{"compound": "TiTaTe4", "space_group": "P2/m", "system": "(001) facet", "method": "r2SCAN+D4", "surface energy σ [J/m^2]": 0.15}
{"compound": "Sc2Tc2C3", "space_group": "C2/m", "system": "spin-orbit: if heavy", "method": "r2SCAN with the coupling to phonons", "Sommerfeld constant from r2SCAN with any spin-orbit coupling correction included [mJ/(mol K²)]": 9.32}
{"compound": "Ge6W8Mo3As6Te6Se2S14", "space_group": "P3", "method": "r2SCAN+rVV10", "mean atomic volume [Å³/atom]": 21.8}
{"compound": "LuNbO3", "space_group": "Pnma", "method": "r2SCAN", "calculated Kane energy at the minimum direct band gap [eV]": 0.00}
{"compound": "VN", "space_group": "P6_3/mmc", "method": "r2SCAN", "theoretical density [g/cm3]": 6.38, "cohesive energy of the solid [eV per atom]": 5.98, "N(EF) [per eV per atom]": 0.314, "measured": "VN (rock-salt (B1), Fm-3m): density 6.13 g/cm³ (theoretical density from lattice constant); VN (rock-salt, Fm-3m): cohesive energy 6.25 eV per atom"}
{"compound": "ZrCd2", "space_group": "I4/mmm", "method": "PBEsol", "E_form [eV per atom]": -0.16}
{"compound": "In2BiTe", "space_group": "R-3m", "method": "r2SCAN", "E_form [eV per atom]": -0.19}
{"compound": "TiV5C6", "space_group": "C2/m", "method": "r2SCAN", "superconducting gap variation over the Fermi surface (r2SCAN) [%]": 55, "ξ0 (clean limit) [nm]": 19, "clean-limit London penetration depth (r2SCAN) [nm]": 56, "r2SCAN-calculated λ × mean-squared phonon energy [meV²]": 1429, "logarithmic average phonon frequency ω_log in r2SCAN [meV]": 30.2}
{"compound": "BeAsP", "space_group": "Pna21", "method": "HSE06", "E_form [eV per atom]": -0.30}
{"compound": "BaMg3Ag2", "space_group": "P6/mmm", "system": "(21-30) facet", "method": "r2SCAN", "surface energy σ [J/m^2]": 0.72}
{"compound": "Ba2PbTaO6", "space_group": "R-3", "method": "LDA", "net magnetic moment μ [μB per atom]": 0.00}
{"compound": "Ba6Fe4Ga2Si3O21", "space_group": "P2", "method": "r2SCAN+U", "net magnetic moment μ [μB per atom]": 0.00}
{"compound": "HfTa2TeO10", "space_group": "I-4m2", "method": "G0W0@r2SCAN", "onset energy of fast electron-initiated impact ionization (G0W0) [eV]": 10.0, "calculated G0W0 band gap used for the impact ionization rates [eV]": 2.40, "fast impact ionisation onset E_onset for holes (G₀W₀) [eV]": 6.6, "G_0W_0 lifetime τe at E − E_CBM = 15 eV [fs]": 2.51}
{"compound": "Rh2IrTe3", "space_group": "P6_3/mmc", "method": "r2SCAN+rVV10", "E_form [eV per atom]": -0.21}
{"compound": "Y2Sc2Te3Se2S2", "space_group": "P2/m", "method": "r2SCAN", "E_form [eV per atom]": -1.75}
{"compound": "Tl2Si2O5", "space_group": "Fm-3", "method": "HSE06", "calculated bandgap energy [eV]": 3.91}
{"compound": "Cd2TeS", "space_group": "I-42d", "system": "(110) surface", "method": "r2SCAN", "surface energy σ [J/m^2]": 0.34}
{"compound": "C2H6B2F2", "space_group": "P-1", "system": "(02-1) facet", "method": "r2SCAN+D4", "surface energy σ [J/m^2]": 0.09}
{"compound": "HgZn3BeSe5", "space_group": "P1", "method": "DD-RSH-CAM with spin-orbit coupling", "calculated bandgap energy [eV]": 2.55}
{"compound": "Fe8Co7Ni", "space_group": "P4/mmm", "system": "(112) facet", "method": "r2SCAN", "surface energy σ [J/m^2]": 2.71}
{"compound": "elpasolite Cs2NaBiCl6", "method": "G0W0@r2SCAN (with r2SCAN's spin-orbit coupling added)", "calculated lowest direct energy gap at the G0W0 level including spin–orbit interaction [eV]": 5.52, "calculated Eg,dir − Eg (G0W0+SOC) [eV]": 0.31}
{"compound": "Mg2GeTa2O9", "space_group": "R3c", "method": "HSE06", "net magnetic moment μ [μB per atom]": 0.00}
{"compound": "HfNb2O7", "space_group": "C2/c", "system": "(10-1) surface", "method": "r2SCAN", "VBM depth below vacuum [eV]": 7.89}
{"compound": "Ta2NiBe3", "space_group": "R-3m", "method": "r2SCAN", "E_form [eV per atom]": -0.27}
{"compound": "Li2O2", "space_group": "P-6m2", "method": "HSE06", "calculated bandgap energy [eV]": 3.88, "measured": "Li2O2 (P63/mmc): optical gap 3.0 eV (powder, 295 K, UV/Vis diffuse reflectance)"}
{"compound": "DyPaNi2B8", "space_group": "I4/mmm", "method": "r2SCAN", "theoretical density [g/cm3]": 8.26, "N(EF) [per eV per atom]": 0.449}
{"compound": "NaMgPO4", "space_group": "P63", "method": "PBEsol", "E_form [eV per atom]": -2.51}
{"compound": "InSbS", "space_group": "C2/m", "method": "HSE06", "calculated lowest direct bandgap [eV]": 1.88}
{"compound": "DyCu4Ag", "space_group": "F-43m", "method": "r2SCAN", "phonon-limited resistivity at 300 K along the most conductive direction (r2SCAN) [μΩ cm]": 30.36, "resistivity anisotropy ρ_max/ρ_min (r2SCAN)": 1.00, "Ziman resistivity ρe-ph at T = 77 K (r²SCAN) [μΩ cm]": 5.18, "r2SCAN phonon-limited TCR at 300 K [% per K]": 0.356, "r2SCAN Drude scattering time τ at 300 K [fs]": 14.5, "intraband plasma energy at the r2SCAN level [eV]": 3.34}
{"compound": "MgGeO3 ilmenite", "method": "G0W0@r2SCAN, with spin-orbit coupling where it matters, averaged at 300 K, over all directions", "average effective mass of holes in one-shot GW [m₀]": 2.12}
{"compound": "RuOsIr4Zn2Ga4Ge4", "space_group": "Pnn2", "system": "(103) facet", "method": "r2SCAN", "remark": "may be polar", "surface energy σ [J/m^2]": 1.53}
{"compound": "β-Si3N4", "system": "temperature: 300, grain: 20", "method": "r2SCAN", "largest principal value of the r2SCAN BTE lattice thermal conductivity tensor at 300 K [W m⁻¹ K⁻¹]": 318.11, "Tr(κL)/3 of the isotopically pure material at 300 K (BTE, r2SCAN functional) [W m⁻¹ K⁻¹]": 204.54, "r2SCAN BTE 4ph share of heat-carrying phonon scattering at T = 300 K [%]": 1.8, "phonon MFP at 50% of cumulative κL at 300 K from the Boltzmann transport equation with r2SCAN [nm]": 235.7, "phononic thermal conductivity κph parallel to the crystallographic a axis at 300 K from the BTE at the r2SCAN level [W m⁻¹ K⁻¹]": 132.45, "phonon thermal conductivity along b at 300 K from r²SCAN Boltzmann transport calculations [W m⁻¹ K⁻¹]": 132.45, "measured": "thermal conductivity 69 W/(m K) (in the basal plane, 300 K)"}